Calculated properties

At the r²SCAN+rVV10 level, Hg3TeSe2 (Cc) shows a number of 4p electrons per selenium atom in filled states of 4.9 and an occupied Se 4p band center relative to the Fermi level of -2.74 eV. According to r²SCAN+rVV10, trigonal CsScSnBr6 (P312) has a Sc–Br nearest-neighbor distance of 2.66 Å, a Sn–Br nearest-neighbor distance of 2.95 Å and a Cs–Br nearest-neighbor distance of 3.56 Å. At the r2SCAN meta-GGA level, monoclinic Sc6GeC2S3 (C2/m) shows a volume-specific absorption cross-section σ_abs/V of a small sphere in H₂O (400–700 nm) of 13 μm²/μm³ and a volume-specific absorption cross-section σ_abs/V of a small sphere in H₂O (700–1350 nm) of 4.9 μm²/μm³. At the r2SCAN meta-GGA level, SrScB12 (P4/mmm) shows a heat of formation of -0.39 eV atom⁻¹. At the r2SCAN meta-GGA level, tetragonal La2Ag3ZnIn4 (P-4m2) shows an imaginary part of the interband dielectric function at 3 eV of 12 and an imaginary part of the interband dielectric function at 5 eV of 5.3. At the r2SCAN meta-GGA level, Tb3Cu4Sn4 (Immm) shows a mean imaginary part of the interband dielectric function from 800 to 2500 nm of 22. According to r²SCAN+rVV10, monoclinic Y4BBr6 (C2/c) has a number of 4d electrons per yttrium atom in filled states of 1.8, an occupied Y 4d band center relative to the Fermi level of -3.33 eV, a number of 2p electrons per boron atom in filled states of 2.7, an occupied B 2p band center relative to the Fermi level of -1.45 eV, a number of 4p electrons per bromine atom in filled states of 5.3 and an occupied Br 4p band center relative to the Fermi level of -5.02 eV. At the r2SCAN meta-GGA level, orthorhombic Ca2Au8Zn3Ga (C222) shows a width of the hyperbolic frequency range of 0.00 eV and a mean imaginary part of the interband dielectric function from 800 to 2500 nm of 42. According to r²SCAN+rVV10, monoclinic CsUO3Br (P21/m) has an elastic tensor component C44 of 18.2 GPa, an elastic tensor component C55 of 6.6 GPa, an elastic tensor component C66 of 21.6 GPa, an elastic tensor component C15 of -0.9 GPa, an elastic tensor component C25 of 3.7 GPa and an elastic tensor component C35 of -0.1 GPa. According to r2SCAN meta-GGA, tetragonal RhPt2Cu (P4/mmm) has a heat of formation of -0.10 eV atom⁻¹. According to r²SCAN+rVV10, orthorhombic Cs2BeHfS4 (Fddd) has a me* along a of 0.71 m0, an electron effective mass me* along the b direction of 0.75 m0 and an effective mass of electrons along the crystallographic c axis of 1.7 m0. At the r2SCAN meta-GGA level, tetragonal HfPd2Zn (P4/mmm) shows a real relative permittivity (n² − k²) at 633 nm of -0.06 and an imaginary part of the relative permittivity at 633 nm of 11. At the r2SCAN meta-GGA level, tetragonal NiPdZnAl (P4mm) shows a bulk modulus B of 167 GPa. At the r2SCAN meta-GGA level, L12 Fe3Ga shows an ωp of 3.73 eV, a Fermi velocity vF (rms) of 4.09 ×10⁵ m/s, a bulk resistivity × electron mean free path of 16.3 ×10⁻¹⁶ Ω m² and a spin polarization of the current of 13 %. At the r²SCAN+rVV10 shifted to the HSE06 gap level, triclinic C26H30N2NiO4P2S4 (P-1) shows a refractive index (589 nm, 13° from c) of 1.75, a principal refractive index at 589 nm (49° from a) of 1.91 and a principal refractive index at 589 nm (41° from a) of 1.95. According to r²SCAN+rVV10, C3H5Cl3MnN2 (C2/c) has a N–H nearest-neighbor distance of 1.04 Å, a C–H nearest-neighbor distance of 1.08 Å, a H–Cl nearest-neighbor distance of 2.10 Å and a Mn–Cl nearest-neighbor distance of 2.43 Å. At the r2SCAN meta-GGA level, cubic copper vanadium selenide (P-43m) shows an electron band mass of 2.00 m0. According to r2SCAN meta-GGA, orthorhombic LaPtGa2 (Cmcm) has a heat of formation of -0.97 eV atom⁻¹. At the HSE06 hybrid DFT level, β-GaAlO3 shows a theoretical bandgap of 5.14 eV. Experiment gives GaAlO3 (alloy, R-3c) a band gap of 6.45 eV (film, XPS energy-loss onset). According to r2SCAN meta-GGA, orthorhombic Sc3Se2 (Pnma) has an elastic tensor component C11 of 166 GPa, an elastic tensor component C12 of 53.7 GPa, an elastic tensor component C13 of 53.9 GPa, an elastic tensor component C22 of 163 GPa, an elastic tensor component C23 of 56.9 GPa and an elastic tensor component C33 of 145 GPa. According to r2SCAN meta-GGA, hexagonal Ta4C2SbAs (P-6m2) has a L* of 80, an a* value of 0.00, a CIE b* of 8 and a colour coordinate C* (CIELAB) of 8. At the r2SCAN meta-GGA level, orthorhombic Ba3InAlGe2 (Imm2) shows an elastic tensor component C44 of 20.2 GPa, an elastic tensor component C55 of 13.4 GPa and an elastic tensor component C66 of 30.2 GPa. According to r2SCAN meta-GGA, orthorhombic Mg2CrGa3 (Cmcm) has an absolute value of the nuclear quadrupole coupling constant of chromium of 3.63 MHz and a highest nuclear quadrupole resonance frequency of chromium of 1.83 MHz. According to r²SCAN+U, Rb2TlUCl8 (P2/m) has an electron band mass of 32.00 m0.